{"compound": "tetragonal SnSrO3", "space_group": "I4/mcm", "system": "-3% biaxial strain in the (100) plane", "method": "rigid-ion Morse (force field)", "volume [Å3/atom]": 12.9, "expt.": "unstrained SnSrO3 (Pnma): volume 13.13 Å³/atom (diffraction)"}
{"compound": "β-InSe", "method": "PBE+D3", "volume [Å3/atom]": 30.4}
{"compound": "Ag", "space_group": "Fm-3m", "system": "at 3 GPa", "method": "LDA", "volume [Å3/atom]": 15.7, "expt.": "Ag (Fm-3m) at ambient pressure: volume 16.87 Å³/atom (diffraction)"}
{"compound": "AlB3N4", "space_group": "Imm2", "system": "at 3 GPa", "method": "PBE+D3(BJ)", "volume [Å3/atom]": 9.2}
{"compound": "InAlBi2", "space_group": "P-4m2", "system": "+0.8% biaxial strain in the (001) plane", "method": "PBE", "volume [Å3/atom]": 36.9}
{"compound": "hexagonal RbMgF3", "space_group": "P63/mmc", "system": "+1.2% biaxial strain in the (0001) plane", "method": "PBEsol", "volume [Å3/atom]": 14.2}
{"compound": "MgZn2Br6", "space_group": "P-3m1", "method": "PET-OMAD-S (machine-learned potential)", "volume [Å3/atom]": 27.6}
{"compound": "TlCuO2", "space_group": "P4/mmm", "system": "at 12 GPa, started as P4/mmm", "method": "PBE", "volume [Å3/atom]": 12.2}